{"formula": "monoclinic GaB3PSb2As", "sg": "Pm, #6", "xc": "PET-OMat-S (machine-learned potential)", "volume [Å³ per atom]": 17.6}
{"formula": "NbTa3Si4", "sg": "Pmmm", "xc": "DFT-PBEsol", "volume [Å³ per atom]": 15.5}
{"formula": "rhombohedral Zn5MgO6", "sg": "R3, #146", "case": "+2% equibiaxial strain in (0001)", "xc": "DFT-PBE", "volume [Å³ per atom]": 12.6}
{"formula": "Pb2YTaF12", "sg": "C222", "xc": "DFT (LDA)", "volume [Å³ per atom]": 13.7}
{"formula": "trigonal NiCo2Si6", "sg": "P-3m1, #164", "case": "+2.4% [0001] uniaxial strain", "xc": "DFT-PBE", "volume [Å³ per atom]": 13.2}
{"formula": "tetragonal ZnMgO2", "sg": "P-4m2, #115", "case": "-3% equibiaxial strain in (001)", "xc": "SevenNet-l3i5+D3(BJ) (machine-learned potential)", "volume [Å³ per atom]": 11.8}
{"formula": "trigonal ZrSeS", "sg": "P3m1, #156", "xc": "PBE+D3(BJ)", "volume [Å³ per atom]": 23.4}
{"formula": "CaMg4Y", "sg": "F-43m", "xc": "MACE-MPA-0 (machine-learned potential)", "volume [Å³ per atom]": 27.1}
{"formula": "monoclinic SnGe3Se4", "sg": "Pm, #6", "case": "-3.6% [010] uniaxial strain", "xc": "rev-vdW-DF2", "volume [Å³ per atom]": 24.4}
{"formula": "orthorhombic Ti7ZrN4", "sg": "Amm2, #38", "case": "-3% [001] uniaxial strain", "xc": "PET-MAD-S 1.6 (machine-learned potential)", "volume [Å³ per atom]": 12.5}
{"formula": "orthorhombic InYBa2Se5", "sg": "Cmc2_1, #36", "case": "-1% equibiaxial strain in (001)", "measured": "unstrained InYBa2Se5 (Cmc21): volume = 29.37 Å³/atom (153 K, diffraction)", "xc": "DFT-r2SCAN", "volume [Å³ per atom]": 30.1}
{"formula": "hexagonal NbN (niobium(III) nitride)", "sg": "P6_3mc, #186", "measured": "NbN (Fm-3m): volume = 10.52 Å³/atom (diffraction)", "xc": "CHGNet 0.3.0 (machine-learned potential)", "remark": "doubtful: it relaxed to a cell whose proportions differ from the given one's by over 8%", "volume [Å³ per atom]": 13.3}
{"formula": "BiTeBr", "sg": "Pnma", "xc": "r2SCAN+D3(BJ)", "volume [Å³ per atom]": 33.7}
{"formula": "orthorhombic Pd3Rb2Se4", "sg": "Fddd, #70", "xc": "MACE-MPA-0 (machine-learned potential)", "volume [Å³ per atom]": 28.1}
{"formula": "orthorhombic NiCoHf3Si3", "sg": "Amm2, #38", "case": "+1.6% equibiaxial strain in (001)", "xc": "DFT-PBE", "volume [Å³ per atom]": 15.5}
{"formula": "CuPt-type AlInP2", "case": "P = 0.5 GPa", "xc": "MACE-MPA-0 (machine-learned potential)", "volume [Å³ per atom]": 23.4}
{"formula": "TiRuIr2Si8", "sg": "Cmmm", "case": "at 12 GPa", "xc": "DFT-PBEsol", "volume [Å³ per atom]": 14.1}
{"formula": "orthorhombic Zr4HfN5", "sg": "Immm, #71", "case": "P = 4 GPa", "xc": "DFT-PBE", "volume [Å³ per atom]": 11.9}
{"formula": "monoclinic TiHf3O8", "sg": "P2/m, #10", "case": "+0.5% equibiaxial strain in (100)", "xc": "MACE-MPA-0 (machine-learned potential)", "volume [Å³ per atom]": 12.3}
{"formula": "monoclinic AlGa2InO6", "sg": "Cm, #8", "case": "+1% equibiaxial strain in (001)", "xc": "DFT-PBEsol", "volume [Å³ per atom]": 11.3}
{"formula": "RbYAl8", "sg": "C2/m", "case": "+1.5% biaxial strain in the (010) plane", "xc": "PET-OMat-S (machine-learned potential)", "volume [Å³ per atom]": 22.3}
{"formula": "hexagonal ZnO (zinc monoxide)", "sg": "P6_3mc, #186", "xc": "PBE+D3", "volume [Å³ per atom]": 12.3}
{"formula": "hexagonal ZnKAs", "sg": "P6_3/mmc, #194", "measured": "volume = 26.43 Å³/atom (diffraction)", "xc": "SevenNet-l3i5 (machine-learned potential)", "volume [Å³ per atom]": 27.5}
{"formula": "monoclinic NiPd2PtSi4", "sg": "Pm, #6", "xc": "DFT-PBE", "volume [Å³ per atom]": 14.5}
{"formula": "monoclinic GeSi2N4", "sg": "Pm, #6", "case": "-3% [001] uniaxial strain", "xc": "GFN1-xTB (tight binding)", "volume [Å³ per atom]": 11.7}
{"formula": "orthorhombic Sn2Rb2Cl3I3", "sg": "Pmmm, #47", "xc": "PET-OMat-S (machine-learned potential)", "volume [Å³ per atom]": 42.3}
{"formula": "rhombohedral TiSTe", "sg": "R3m, #160", "case": "P = 2 GPa", "xc": "DFT (LDA)", "volume [Å³ per atom]": 20.7}
{"formula": "SbB3N4", "sg": "Imm2", "xc": "optB88-vdW", "volume [Å³ per atom]": 13.4}
{"formula": "Ba3SrCo2O6", "sg": "Cc", "xc": "PBE+U", "volume [Å³ per atom]": 17.2}
{"formula": "RhNiAl2", "sg": "P4/mmm", "xc": "PET-OMat-S (machine-learned potential)", "volume [Å³ per atom]": 12.9}
{"formula": "tetragonal V3YSr2O8", "sg": "P4/mmm, #123", "xc": "PBE+U", "volume [Å³ per atom]": 13.2}
{"formula": "InGa5P4", "sg": "R3m", "xc": "SevenNet-0 (machine-learned potential)", "volume [Å³ per atom]": 22.2}